DFT results

## AgInSn [Amm2]
PBE+D3 results
remark: doubtful: it includes the strain energy of another functional's geometry
formation energy from the elements: 0.01 eV per atom

## Ge3SSeTe (11-20) surface [P3m1], 4.0 Å film
PBE0@PBE results
valence band maximum below the vacuum level: 5.60 eV

## NbSeSBr2 [C2/m]
r2SCAN+D3(BJ) results
mean interlayer distance: 6.443 Å

## AlIn2Ga3As6 (10-10) surface [P31m], 12.3 Å film
GGA-PBEsol results
computed direct band gap: 1.013 eV

## gamma-GaSe [R3m], 2D form, 1 layer
LDA results
electron affinity χ: 3.94 eV
expt.: GaSe (phase not stated): electron affinity = 3.35 eV

## MoSeTe [R3m], 2D form, 2 layers
r²SCAN results
computed direct band gap: 0.907 eV

## SrCaSbI [P4/mmm], (110) surface, 13.2 Å film
GGA-PBEsol results
electron affinity χ: 3.24 eV

## PdCu3 [R-3m], Zn_Pd center, under -1% of biaxial strain in the (111) plane, 25% Zn
GGA-PBEsol results
N(E) within ~0.4 eV of E_F: 0.291 states/eV per atom

## HfNbC2 (10-10) surface [R-3m], 4.6 Å film
GGA-PBEsol results
surface energy: 4.13 J/m²

## RbBSe3 [P21/c]
LDA results
remark: doubtful
electron effective mass m*: 0.88 m_e

## TlBiSeTe [R3m], neutral Bi vacancy, 28-atom cell
LDA results
computed largest eigenvalue gap in the neighborhood of the Fermi level: 0.412 eV
computed energy of the lowest unoccupied state relative to the highest occupied state: 0.000 eV

## β-Sn3N4, C_N center (site 2 of 2), 1 in 16
GGA-PBE results
cell parameter a: 8.950 Å
c lattice constant: 3.485 Å
average of the 3 shortest interatomic distances from the doping site: 2.120 Å
ΔV/V (per-atom volumes): 0.752 %

## Pd4Al3Ge [R3], Sn substituting for Ge, 1 in 4
GGA-PBEsol results
ΔE_sub: 0.16 eV

## ordered Hf0.5Ti0.5N [P2/m]
PET-OMat-S (machine-learned potential) results
formation energy from the elements: -1.78 eV per atom

## HfGeSi2O8 [C222]
r²SCAN results
formation energy from the elements: -2.70 eV per atom

## Co2NiCu (100) surface [I4/mmm], 5.1 Å film
GGA-PBE results
E_vac − E_F: 4.70 eV

## TiPtSi (110) surface [F-43m], 6.3 Å film
optB88-vdW results
remark: doubtful: it includes the strain energy of another functional's geometry
surface energy: 2.33 J/m²

## CoNi3Si4 [R3], Ge substituting for Si (next to 1 Co, 6 Ni and 6 Si), 1 in 16
GGA-PBE results
ΔE_sub: 0.76 eV

## ordered Ga0.5Al0.5P [P3m1], neutral V_Al center, 36-atom cell
GGA-PBEsol results
average outward displacement of the defect's nearest neighbors: -0.147 Å
max. displacement of host atoms: 0.150 Å

## TaWS2Se2 [P3m1], As_S center (next to 3 W), under -2.4% of biaxial strain in the (0001) plane, 12.5% As
PBE+D3(BJ) results
N(E) within ~0.4 eV of E_F: 0.501 states/eV per atom

## Ir4Pt [I4/m], (110) surface, 8.6 Å film
GGA-PBEsol results
N(E) within ~0.2 eV of E_F: 1.177 states/eV per atom

## ordered In0.75Ga0.25N [P3m1], neutral In_Ga center (site 2 of 2), 48-atom cell, from the pure elements
GGA-PBE results
remark: doubtful: it includes the strain energy of another functional's geometry
E_form: 0.94 eV

## Sn [Ia-3]
GGA-PBE results
cell volume per atom: 33.7 Å³/atom
expt.: Sn (I41/amd): volume = 27.05 Å³/atom (diffraction)

## ordered Si0.5Sn0.5 [R-3m]
GGA-PBEsol results
cell parameter a: 4.178 Å
c lattice constant: 21.20 Å